In the lab, unstrained Li2S (Fm-3m) shows a highest zone-centre phonon of 373 cm⁻¹ (powder, Raman spectroscopy). Within DFT (PBEsol), antifluorite Li2S (space group Fm-3m) (+3% shear strain between [110] and [001]) (remark: without LO-TO splitting) is found to have a highest-frequency Γ mode without LO–TO splitting of 390 cm^-1.

In the lab, KTaO3 (Pm-3m) shows a band gap of 3.5 eV (n-type). Within HSE06@PBE, KTaO3 (KTO) (space group Pm-3m) (at a pressure of 20 GPa) is found to have a computed electronic band gap of 4.09 eV.

brucite MgH2O2 (space group P-3m1) ((0001) plane strained biaxially by +3%) was studied in PBE+D3(BJ), where its lattice strain perpendicular to the (0001) planes equals -1.103 %.

NaGe2 (space group P-3m1) was studied in PET-OMAD-S (machine-learned potential), where its bulk modulus B_0 equals 32 GPa.

Experimentally, ScPd3 (Pm-3m) has a volume of 15.63 Å³/atom (diffraction). Within DFT (r2SCAN), L12 ScPd3 is found to have a volume of 15.7 Å³/atom.

Experimentally, Li2O (Fm-3m) at ambient pressure has a volume of 8.26 Å³/atom (diffraction). Within PET-OMAD-S (machine-learned potential), Li2O (space group Fm-3m) (at 8 GPa) is found to have a volume of 7.4 Å³/atom.

AlBN2 (space group P3m1) was studied in PBEsol on HSE06 bands with spin–orbit coupling, where its directionally averaged electron mobility at room temperature equals 134.7 cm2/V·s, its μ_e,ab (300 K) equals 95.59 cm2/V·s and its c-axis component of the electron mobility tensor at room temperature equals 212.9 cm2/V·s.

Na8S3O (space group Pm-3m) was studied in DFT (PBEsol), where its CBM effective mass equals 0.29 m₀.

alpha-Zr2N2S ((0001) plane strained biaxially by +3%) was studied in PBEsol on HSE06 bands with spin–orbit coupling, where its directionally averaged electron mobility at room temperature equals 166.6 cm2/V·s, its average electron mobility in the strained plane at room temperature equals 195.9 cm2/V·s, its electron drift mobility at room temperature, perpendicular to the strain plane equals 108.1 cm2/V·s, its 300 K hole mobility μ_p, avg. over crystal directions equals 162.3 cm2/V·s, its mean in-plane hole mobility at room temperature (plane of strain) equals 149.7 cm2/V·s and its hole mobility μ_⊥ at room temperature (perpendicular to the strain plane) equals 187.4 cm2/V·s.

Within LAK, Na2O (sodium oxide) (space group Fm-3m) (under uniaxial strain of -1% in the [001] direction) is found to have a strain energy of 0.379 meV/atom and a uniaxial stress (tension positive) of -0.926 GPa.

Within DFT (PBEsol), PtIn2 (space group Fm-3m) (remark: without LO-TO splitting) is found to have a highest-frequency Γ mode without LO–TO splitting of 139 cm^-1.

Within DFT (r2SCAN), SrCd2As2 (space group P-3m1) is found to have a computed electronic band gap of 0.75 eV.